First-principles data

La3Au3Sb4 (I-43d), compare: elements by PBEsol -> volume calculated with the PBEsol functional 25.57 Å3/atom, formation energy calculated with the PBEsol functional -0.987 eV per atom
TiW (Fd-3m) by r2SCAN -> site magnetic moment (max.) 0.66 μ_B, net magnetization 0.30 T, Fermi-level spin polarization magnitude 23 %, ferromagnetic stabilization energy relative to the lowest competing magnetic order 7 meV per magnetic atom
ScPdAl (P63/mmc) by r2SCAN -> calculated density 5.70 g cm⁻³, decomposition energy (negative if stable) 50 meV atom⁻¹, cohesive energy (E_coh) 4.75 eV per atom, total DOS at the Fermi energy 0.44 per eV per atom
Ra2BaI6 (I4/mmm) by DD-RSH-CAM with spin-orbit coupling -> calculated E_gap 5.68 eV
Co21Ir2Pt6 (C2/m) by r2SCAN -> calculated density 13.09 g cm⁻³, decomposition energy (negative if stable) 60 meV atom⁻¹, cohesive energy (E_coh) 5.13 eV per atom, total DOS at the Fermi energy 0.85 per eV per atom
Rb2LiAlF6 (Fm-3m) by r2SCAN -> mean sound velocity (Debye average) 2.14 km s⁻¹, maximum sound velocity over all directions 5.23 km s⁻¹, speed of the slowest acoustic mode in its slowest direction 0.97 km s⁻¹, characteristic acoustic impedance of the polycrystalline material 17.5 MRayl, Cahill–Watson–Pohl κL,min at T = 300 K 0.79 W m⁻¹ K⁻¹
Co2(SO4)2(OH)·H2O (P1) by r2SCAN+U -> calculated density 3.35 g cm⁻³, decomposition energy (negative if stable) 35 meV atom⁻¹
ScMnNi4 (F-43m), double counting: fixed, kelvin: 600 by PBEsol+DMFT at 600 K with a fixed double counting -> magnetic-ion PDOS normalized to the total DOS at the poorer DMFT gap edge (0 when the gap is absent or determined by a wide band) 0.0 %
Mn3SbO6 (P1) by r2SCAN+rVV10 (remark: the magnetic order is undecided) -> site magnetic moment (max.) 4.05 μ_B, net magnetization 0.00 T, ferromagnetic stabilization energy relative to the lowest competing magnetic order -48 meV per magnetic atom
RbCdAuS2 (Pcca) by HSE06 -> calculated lowest direct bandgap 3.37 eV
K3ZnP2H (Cm) by r2SCAN -> V/N 29.9 Å3/atom
Pb3(PO4)2 (C2/c) by r2SCAN -> E_form -2.07 eV per atom [observed: formation enthalpy = -620.3 kcal/mol, or -2.069 eV/atom (single crystal, 298 K)]
K4Cu2Sb3Te8 (P-3m1) by r2SCAN -> V/N 33.0 Å3/atom
TiO2 (P-3m1) by PBE -> V/N 14.4 Å3/atom [observed: TiO2 (P42/mnm): volume = 10.39 Å³/atom (diffraction)]
CaNi2PtO6 (C2) by r2SCAN -> V/N 12.4 Å3/atom
KIBr2 (Pnma) by r2SCAN+rVV10 -> shear modulus of elasticity 6 GPa, Young modulus 16 GPa
CsLiWS4 (I-4), start: r²SCAN by G0W0 from r2SCAN -> minimum direct G0W0 band gap (r2SCAN starting point) 3.73 eV, difference between the direct and fundamental band gaps (G0W0 from r2SCAN) 0.12 eV
Na7Fe2S6 (C2/m) by r2SCAN -> net magnetization 0.00 μ_B/atom
cubic double perovskite Sr2MgTeO6 (Fm-3m) by r2SCAN -> calculated density 5.65 g cm⁻³, decomposition energy (negative if stable) -59 meV atom⁻¹, cohesive energy (E_coh) 5.01 eV per atom
CsCrBr3 (C2/c) by r2SCAN+U -> site magnetic moment (max.) 3.57 μ_B, net magnetization 0.00 T, ferromagnetic stabilization energy relative to the lowest competing magnetic order -22 meV per magnetic atom
Sr3CuRu2O9 (C2/c) by HSE06 -> calculated E_gap 2.18 eV
UO3 (P2/m) by r2SCAN -> net magnetization 0.00 μ_B/atom
Cs3W2Cl9 (P-3m1) by r2SCAN+U+rVV10 -> net magnetization 0.00 μ_B/atom
Ra2LaBiO6 (R3) by r2SCANh -> E_form -2.38 eV per atom
FeTiO3 (Cc) by r2SCAN+U -> E_form -2.57 eV per atom [observed: FeTiO3 (ilmenite, R-3): formation enthalpy = -1231.3 kJ/mol, or -2.5523 eV/atom (298 K)]
CsFe2O3F (P6322) by r2SCAN -> calculated density 3.88 g cm⁻³, decomposition energy (negative if stable) 78 meV atom⁻¹, cohesive energy (E_coh) 4.72 eV per atom
URh2Si2 (I4/mmm) by r2SCAN -> V/N 16.4 Å3/atom [observed: volume = 16.08 Å³/atom (diffraction)]
LiGaSi2O6 (Aea2) by r2SCAN -> E_form -2.70 eV per atom
BaSrPdO3 (Imm2) by r2SCAN -> calculated density 6.44 g cm⁻³, decomposition energy (negative if stable) 15 meV atom⁻¹, cohesive energy (E_coh) 4.97 eV per atom
TaWB6 (P63/mmc) by r2SCAN -> calculated density 9.42 g cm⁻³, cohesive energy (E_coh) 7.03 eV per atom, total DOS at the Fermi energy 0.19 per eV per atom
Ba2Fe2O5 (Ama2) by r2SCAN+U -> net magnetization 0.00 μ_B/atom
CdPd2Te3 (P-3m1) by r2SCAN+rVV10 -> bulk modulus B 60 GPa